PET-OMat-S (machine-learned potential) gives beta-cristobalite SiO2 [I-42d] an average volume per atom of 15.6 Å³ per atom. Measurements on SiO2 (P3221) find a volume of 13.03 Å³/atom (diffraction). N12 predicts that GaNaFr₂ClF₅ [I4mm, no. 107] has a ⟨ε∞⟩ of 2.395, a direction-averaged n(0) of 1.548 and a birefringence n∥ − n⊥ relative to the optic axis of -0.012. PET-OMat-S (machine-learned potential) gives Co₂SrAs₂ [I4/mmm, no. 139] (remark: without LO-TO splitting) a highest optical phonon frequency at Γ of 268 1/cm. DFT-HSE06 predicts that yavapaiite-type HfBaP₂O₈ has a calculated E_gap of 6.74 eV. B1WC gives MoLu₂O₆ [I4̄2m, no. 121] a calculated Eg^dir of 5.162 eV. SCAN+rVV10 predicts that Al₃Ru₄Ge [Pmmm, no. 47] has an average DOS within approximately ±0.2 eV of the Fermi level of 0.646 states/eV per atom. RS-DDH predicts that Ga₂MgGeN₄ [I4̄2m, no. 121] (-1% axial strain in the [001] direction) has a calculated E_gap of 3.72 eV. DFT-HSE06 gives Pb₂Sb₂O₄BrCl [Amm2, no. 38] (-0.8% axial strain in the [001] direction) a calculated E_gap of 2.80 eV. DFT (LDA) predicts that Bi₃S₃O₂ [I4/mmm, no. 139] has a calculated Eg^dir of 0.279 eV. DFT-r2SCAN predicts that SrMn2Sb2 [P-3m1] (remark: not the ground state; doubtful: it relaxed to a cell whose proportions differ from the given one's by over 8%) has an average volume per atom of 29.2 Å³ per atom. DFT (LDA) predicts that YHBrI [R3m, no. 160] (remark: without LO-TO splitting) has a highest optical phonon frequency at Γ of 1094 1/cm. PBE0-1/3 predicts that KBr₂ [C2/m, no. 12] has a calculated Eg^dir of 4.850 eV.